When antifluorite BBe2 (Fm-3m, No. 225) is calculated with HSE06+D3, the bulk modulus B is 160 GPa. When BBe2 (Fm-3m) is measured, the bulk modulus is 126 GPa (ceramic, ultrasonic velocity). When beta-brass (CuZn) (Pm-3m, No. 221) is calculated with revTPSS, the bulk modulus B is 145 GPa. In the lab, it shows a bulk modulus of 116.2 GPa (298 K, adiabatic). When NiSO4·H2O (C2/c, No. 15) is calculated with PBE0, Reuss's bound, as under hydrostatic pressure, the bulk modulus B is 59 GPa. When it is measured, the bulk modulus is 60 GPa (monoclinic kieserite type (alpha), high-pressure crystallography). We ran HSEsol, Reuss's bound, as under hydrostatic pressure on Be4H2O9Si2 (Cmc21, No. 36) and found that its bulk modulus B is 70 GPa. In the lab, it shows a bulk modulus of 70 GPa (bertrandite, single crystal, isothermal, static compression). We ran r²SCAN on Al2BeO4 (Pnma, No. 62) and found that its bulk modulus B is 236 GPa. When it is measured, the bulk modulus is 242 GPa (high-pressure X-ray diffraction). When CuSiO3·H2O (R-3, No. 148) is calculated with PBE+D3, the bulk modulus B is 90 GPa. When orthorhombic S3Sb2 is calculated with optB88-vdW, the bulk modulus B is 29 GPa. In the lab, it shows a bulk modulus of 27.2 GPa (300 K, synchrotron powder XRD). We ran MS2, Reuss's bound, as under hydrostatic pressure on smithsonite (CO3Zn) and found that its bulk modulus B is 128 GPa. Experimentally, CO3Zn (R-3c) has a bulk modulus of 124 GPa (compression equation of state).